Simulation summary

When perovskite KCuF3 (I4/mcm, #140) is calculated with BLYP (remark: in its own antiferromagnetic order), the net spin moment is 0.00 μ_B/atom.
When NiPS3 (C2/m, #12) is calculated with PBE0 (remark: in its own antiferromagnetic order), the net spin moment is 0.00 μ_B/atom.
We ran BLYP on GdScO3 (Pnma, #62) (remark: in its own antiferromagnetic order) and found that its net spin moment is 0.00 μ_B/atom.
As measured, ScFe2 (P63/mmc) has a net moment of 0.773 μB/atom (at 4 K, from magnetisation isotherms, on a powder). When C14 ScFe2 (P63/mmc) is calculated with vdW-DF2, the net spin moment is 0.91 μ_B/atom.
When NbCo3 (C15, Fd-3m) is measured, the saturation moment per atom is 0.128 μB. We ran PBE0 on NbCo3 (P63mc, #186) (remark: in its own antiferromagnetic order) and found that its net spin moment is 0.00 μ_B/atom.
We ran r2SCAN+U on spinel CdFe2O4 (Fd-3m, #227) (remark: in its own antiferromagnetic order) and found that its net spin moment is 0.00 μ_B/atom.
When Na7Co2O6 (C2/c, #15) is calculated with DFT (r2SCAN) (remark: in its own antiferromagnetic order), the net spin moment is 0.00 μ_B/atom.
When FeI2 (P-3m1) is calculated with rVV10 (remark: in its own antiferromagnetic order), the net spin moment is 0.00 μ_B/atom.
When Gd2CuO4 (I4/mmm, #139) is calculated with DFT (LDA) (remark: in its own antiferromagnetic order), the net spin moment is 0.00 μ_B/atom.
When Ti3GeC2 MAX phase is calculated with r2SCAN+rVV10, the net spin moment is 0.00 μ_B/atom.
Experimentally, FePt3 (disordered fcc, Fm-3m) has a saturation moment per atom of 1 μB (disordered by cold working, low temperature). We ran revTPSS on L12 FePt3 (Pm-3m) (remark: in its own antiferromagnetic order) and found that its net spin moment is 0.00 μ_B/atom.
We ran PBE0 on WAl4 (Cm, #8) and found that its net spin moment is 0.03 μ_B/atom.